Simulation summary

According to CHGNet 0.3.0 (machine-learned potential), calcium chromium oxide (Ca₃Cr₂O₇) (I4/mmm) (remark: not the ground state) has a volume of 11.8 Å³ per atom.
At the PBEsol level, iron gallium nitride (Fe₃GaN) (Cmcm) shows a volume of 10.2 Å³ per atom.
At the r2SCAN level, the Fe-Pt-Co-Ni compound Fe₄Pt₆CoNi (P4/mmm) shows a volume of 13.7 Å³ per atom.
At the PBEsol level, strontium hafnium bismuth oxide (Sr₂HfBiO₆) (P1̄) (remark: doubtful: it relaxed to a cell whose proportions differ from the given one's by over 8%) shows a volume of 14.5 Å³ per atom.
At the PBEsol level, BaSrLiRuO₆ (F4̄3m) shows a volume of 12.2 Å³ per atom.
According to r2SCAN, the Pd-Co-Pt-Ni compound PdCo₂Pt₅Ni₂ (P2/m) has a volume of 13.7 Å³ per atom.
At the BEEF-vdW level, lanthanum lutetium silver oxide (LaLuAg₂O₆) (R32) shows a volume of 13.6 Å³ per atom.
At the r2SCAN level, A15 Cr₃Si ((001) plane strained biaxially by +2%) shows a volume of 11.5 Å³ per atom. Measurements on unstrained Cr3Si (Pm-3n) find a volume of 11.81 Å³/atom (diffraction).
According to r2SCAN, palladium arsenide (Pd₂As) (Cmc2₁) ((001) plane strained biaxially by -3.6%) has a volume of 15.3 Å³ per atom. As measured, unstrained Pd2As (Cmc21) has a volume of 14.98 Å³/atom (diffraction).
At the SevenNet-l3i5 (machine-learned potential) level, EuCuSF (P4/nmm) shows a volume of 16.6 Å³ per atom. Measurements on it find a volume of 16.85 Å³/atom (diffraction).
At the HSE06 level, zinc gallium fluoride (ZnGaF₅) (Immm) (uniaxially strained by +3% along [100]) shows a volume of 12.9 Å³ per atom.
According to HISS, vanadium selenide (V₃Se) (I4̄2m) (uniaxially strained by +1.5% along [001]) has a volume of 13.1 Å³ per atom.